Calculated properties

| compound | space group | theory | compression modulus [GPa] | observed |
|---|---|---|---|---|
| B2 NiGa | Pm-3m | r²SCAN | 178 | - |
| NeRh4P12 | Im-3 | r²SCAN | 162 | - |
| dysprosium scandium sulfide Dy2Sc2S5 | C2/m, No. 12 | r²SCAN | 82 | - |
| zinc germanate (Zn2GeO4) | P4122, No. 91 | r²SCAN | 187 | Zn2GeO4 (R-3): bulk modulus 117.8 GPa (powder, 295 K, synchrotron X-ray diffraction in a diamond anvil cell) |
| Ni7Ga9 intermetallic | P-3m1, No. 164 | r²SCAN | 153 | - |
| perovskite holmium scandate | - | r²SCAN | 182 | - |
| double perovskite Ba2ScNbO6 | - | r²SCAN | 160 | - |
| KCO2F | P1 | r²SCAN | 14 | - |
| PrAgSn intermetallic | P63mc, No. 186 | r²SCAN | 71 | - |
| Li6O2(O2) | C2/m | r²SCAN | 80 | - |
| cerium chromium boride CeCr2B6 | Immm, No. 71 | r²SCAN | 249 | - |
| actinium gallium rhodium oxide Ac2GaRhO6 | R-3, No. 148 | r²SCAN | 183 | - |
| Th4Si3Te2 | P-3m1, No. 164 | r²SCAN | 82 | - |
| LiNbO3-type zinc metastannate | - | r²SCAN | 195 | - |
| LiCu5Be(BF4)F12 | P-1, No. 2 | r2SCAN+rVV10 | 65 | - |
| NaGeI3 | R3c, No. 161 | r2SCAN+rVV10 | 11 | - |